Calculated properties

TaNb₂N₃ in P6̄m2, no. 187 was studied in DFT (PBEsol) (remark: doubtful), where its density of states within about 0.2 eV of the Fermi level equals 0.090 states/eV per atom. Within PET-OMat-S (machine-learned potential), ScMoGa2 in Pmm2 (+2% biaxial strain in the (001) plane) is found to have an energy relative to the unstrained cell of 8.980 meV/atom and a mean in-plane stress, positive in tension of 4.014 GPa. Hf₂CN in R3̄m, no. 166 (under biaxial strain of -0.5% in the (0001) plane) was studied in DFT (PBEsol), where its strain normal to the (0001) plane equals 0.308 %. Nb₆PtAu in Pm3̄, no. 200 (under biaxial strain of -0.8% in the (001) plane) was studied in DFT (PBE), where its volume equals 17.4 Å³/atom. Within DFT (PBEsol), CoAuSi₂ in Pmn2₁, no. 31 is found to have a calculated band gap of 0.00 eV. CoVSe₄ in Cmmm, no. 65 (P = 5 GPa) was studied in DFT-LDA, where its density of states within about 0.2 eV of the Fermi level equals 0.742 states/eV per atom. Within MACE-MPA-0+D3(BJ) (machine-learned potential), YAl₃O₆ in R3, no. 146 is found to have an elastic constant C44 of 94.31 GPa, a Poisson's ratio (Hill average) of 0.274, a longitudinal speed of sound in a polycrystal of 8.509 km/s, a transverse speed of sound in a polycrystal of 4.747 km/s and an elastic Debye temperature of 738.1 K. SnZnS₂ in Pm, no. 6 was studied in rev-vdW-DF2, where its energy of formation equals -0.57 eV/atom. Cu2SeTe in P-6m2 (+0.8% uniaxial strain along [0001]) was studied in PET-OMAD-S (machine-learned potential) (remark: without LO-TO splitting), where its top optical phonon equals 181 cm-1. 14H-SiC in P3m1, no. 156 was studied in MACE-MPA-0 (machine-learned potential), where its volume equals 10.6 Å³/atom. Experimentally, SiC (P3m1) has a volume of 10.35 Å³/atom (diffraction). Within DFT (PBE), W₃Ge₂Si₄ in Cm, no. 8 (P = 2 GPa) is found to have a volume of 14.1 Å³/atom. ZnSnPAs in I2₁2₁2₁, no. 24 (under biaxial strain of -1% in the (001) plane) was studied in DFT (PBE), where its longest distance from Zn to its first shell of neighbours equals 2.485 Å and its strain normal to the (001) plane equals 0.937 %. SnCO4 in I-4 (+2.4% biaxial strain in the (001) plane) was studied in PBE0@PBE, where its calculated smallest direct gap equals 5.549 eV. Mn₂Rh₂SbPb₃ in Pm, no. 6 was studied in r2SCAN meta-GGA, where its calculated band gap equals 0.00 eV. KScSn₂O₆ in Amm2, no. 38 (P = 10 GPa) was studied in r2SCAN meta-GGA, where its calculated smallest direct gap equals 3.854 eV. Within PET-OMat-S (machine-learned potential), Pb2ZrTiO6 in P4mm (-1.2% biaxial strain in the (001) plane) is found to have a volume of 14.5 Å³/atom.